GdRh5 (P6/mmm): calculated and measured properties

Volume
- calculated, r²SCAN: 16.73 Å³/atom
- calculated, SevenNet-l3i5 (machine-learned potential): 17.32 Å³/atom
- calculated, PBE: 17.11 Å³/atom
- calculated, PBEsol: 16.43 Å³/atom
- lab: 16.60 Å³/atom (diffraction)

Lattice constant a
- calculated, PBEsol: 5.165 Å
- lab: 5.168 Å (diffraction)

Lattice constant c
- calculated, PBEsol: 4.266 Å
- lab: 4.306 Å (CaCu5 type)